Simulation summary

rev-vdW-DF2 run on Sc2Ge2S5 (P-3m1) finished: electron effective mass = 0.38 m_e
DFT-HSE06 run on ScBiSe2Te, sheet (remark: doubtful) finished: electron affinity = 4.49 eV
DFT-PBEsol run on ScInO3 (R3c, no. 161) finished: density = 5.657 g/cm³, mean distance to the nearest neighbour = 2.074 Å, lattice constant a = 5.410 Å, lattice constant c = 14.44 Å, mean distance from the In site to its 6 nearest neighbours = 2.199 Å
DFT-PBEsol run on KLaIrO4 (I4mm) finished: lattice constant a = 3.905 Å, lattice constant c = 12.51 Å, density = 7.557 g/cm³, mean distance to the nearest neighbour = 2.105 Å, shortest distance from Ir to its first shell of neighbours = 1.973 Å, longest distance from Ir to its first shell of neighbours = 2.054 Å
BLYP run on YSc3Ga3N7 (R3m, no. 160), at the lattice parameters of YSc3In3N7 finished: electron effective mass = 0.37 m_e
DFT (LDA) run on ZnSe (P63mc), on the lattice of ZnS finished: shear modulus (Hill average) = 19.53 GPa, Young's modulus (Hill average) = 55.85 GPa, elastic constant C11 = 156.2 GPa, elastic constant C12 = 127.3 GPa, elastic constant C13 = 107.1 GPa [expt.: unstrained ZnSe (F-43m): shear modulus = 29.1 GPa, Young's modulus = 67 GPa (polycrystal, standard CVD)]
rev-vdW-DF2 run on Na2TiMoO6 (R3, no. 146), -3% (0001) biaxial strain (remark: doubtful) finished: hole mass (harmonic mean over directions) = 2.270 m_e
PBE+D2 run on B1 aluminium nitride, -1.6% (111) biaxial strain finished: energy relative to the unstrained cell = 9.824 meV/atom, mean in-plane stress, positive in tension = -12.12 GPa
MACE-MPA-0 (machine-learned potential) run on Ca3ZrTi2O9 (P4/mmm, no. 123) finished: lowest optical phonon at the zone centre (negative if imaginary) = -208.9 cm⁻¹
DFT-PBE run on Al8C3N4 (R-3m, no. 166), pressure: 5 GPa finished: density of states within about 0.4 eV of the Fermi level = 0.095 states/eV per atom
PET-OMAD-S (machine-learned potential) run on In5Ga2SbAs6 (R3m, no. 160) finished: shear modulus (Hill average) = 24.77 GPa, Young's modulus (Hill average) = 64.16 GPa, elastic constant C11 = 87.31 GPa, elastic constant C12 = 34.37 GPa, elastic constant C13 = 31.36 GPa, elastic constant C33 = 101.1 GPa
DFT-PBE run on HfSeTe, sheet, strained +4.8% along both in-plane axes finished: mean distance to the nearest neighbour = 2.789 Å, height between the outermost atoms = 3.170 Å, shortest distance from Hf to its first shell of neighbours = 2.715 Å, longest distance from Hf to its first shell of neighbours = 2.937 Å